{"formula": "SrBrO4Cl", "sg": "Cm, monoclinic", "xc": "GW (G₀W₀@r²SCAN)", "computed band gap [eV]": 4.30}
{"formula": "LuSeO3F", "sg": "P21/c, monoclinic", "xc": "r²SCAN+rVV10", "computed band gap [eV]": 4.79}
{"formula": "KZn2O4B", "sg": "R3, rhombohedral", "xc": "r2SCAN", "computed band gap [eV]": 2.93}
{"formula": "NaGeNbO5", "sg": "Cc, monoclinic", "xc": "G0W0 with spin-orbit coupling", "computed band gap [eV]": 5.46}
{"formula": "TlBe2BO3F2", "sg": "R32, rhombohedral", "xc": "DD-r²SCANH with spin-orbit coupling", "computed band gap [eV]": 7.18}
{"formula": "KHCl2", "sg": "Pnnm", "xc": "DD-r²SCANH", "computed band gap [eV]": 9.35}
{"formula": "Cd2LiBr2Cl3", "sg": "P3m1, trigonal", "xc": "r²SCAN+D4", "computed band gap [eV]": 3.57}
{"formula": "HgPb2O2I2", "sg": "C2/m, monoclinic", "xc": "DD-r²SCANH with spin-orbit coupling", "computed band gap [eV]": 2.66}
{"formula": "Cu2O", "sg": "Fd-3m, cubic", "xc": "HSE06", "computed band gap [eV]": 2.61, "experiment": "Cu2O (Pn-3m): band gap = 2.0 eV (bulk)"}
{"formula": "BiAlWO6", "sg": "P3", "xc": "HSE06", "computed band gap [eV]": 3.21}
{"formula": "CsKO", "sg": "C2/m", "xc": "HSE06 with spin-orbit coupling", "computed band gap [eV]": 2.03}
{"formula": "ReRbO4", "sg": "P21/c, monoclinic", "xc": "r2SCAN", "computed band gap [eV]": 4.97}
{"formula": "Na3LuI6", "sg": "C2", "xc": "HSE06", "computed band gap [eV]": 4.54}
{"formula": "Mn2SrP2", "sg": "P-3m1, trigonal", "xc": "HSE06", "computed band gap [eV]": 0.79}
{"formula": "Hf2PtN2I4", "sg": "C2/m, monoclinic", "xc": "DD-r²SCANH with spin-orbit coupling", "computed band gap [eV]": 2.09}
{"formula": "BaHI", "sg": "P4/nmm, tetragonal", "xc": "HSE06", "computed band gap [eV]": 3.58}
{"formula": "MgMoO4", "sg": "Cmcm", "xc": "HSE06", "computed band gap [eV]": 5.43, "experiment": "MgMoO4 (C2/m): optical gap = 4.97 eV (the energy at which the edge's Urbach tails converge, from 100 to 500 K, by optical absorption, on a single crystal)"}
{"formula": "Ca2GaN", "sg": "Cmcm", "xc": "r²SCAN+rVV10", "computed band gap [eV]": 0.00}
{"formula": "NaLa2O2(PO4)", "sg": "C2", "xc": "r²SCAN+rVV10", "computed band gap [eV]": 5.09}
{"formula": "UO2F2", "sg": "R-3m, rhombohedral", "xc": "HSE06", "computed band gap [eV]": 4.99}
{"formula": "Au2CuMg", "sg": "Fm-3m, cubic", "xc": "r2SCAN", "computed band gap [eV]": 0.00}
{"formula": "TiLuNa3O5", "sg": "C2, monoclinic", "xc": "HSE06", "computed band gap [eV]": 5.31}
{"formula": "Na2SbAsSe4", "sg": "P1", "xc": "HSE06", "computed band gap [eV]": 1.54}
{"formula": "CsTaP2O8", "sg": "P21/m, monoclinic", "xc": "DD-r²SCANH with spin-orbit coupling", "computed band gap [eV]": 6.52}
{"formula": "Al2HgS4", "sg": "I-4, tetragonal", "xc": "DD-r²SCANH with spin-orbit coupling", "computed band gap [eV]": 3.68}
{"formula": "ordered Ta0.5Nb0.5Cl4", "sg": "C2, monoclinic", "xc": "HSE06", "computed band gap [eV]": 2.08}
{"formula": "NbLuO4", "sg": "I41/amd, tetragonal", "xc": "HSE06", "computed band gap [eV]": 5.74}
{"formula": "BiI2Br", "sg": "Pnma, orthorhombic", "xc": "HSE06", "computed band gap [eV]": 2.46}
{"formula": "CdSiO3", "sg": "R-3c, rhombohedral", "xc": "HSE06", "computed band gap [eV]": 4.51, "experiment": "CdSiO3 (P21/c): band gap = 5.1 eV (powder, 10 K, synchrotron UV-VUV luminescence excitation edge)"}
{"formula": "Zn17Pb3S17", "sg": "P3m1, trigonal", "xc": "PBEsol", "computed band gap [eV]": 0.00}
{"formula": "ZrO5Cl2", "sg": "C2, monoclinic", "xc": "GW (G₀W₀@r²SCAN)", "computed band gap [eV]": 5.65}
{"formula": "GaLiO2", "sg": "Pna21, orthorhombic", "xc": "evGW0", "computed band gap [eV]": 6.54, "experiment": "band gap = 5.6 eV (orthorhombic)"}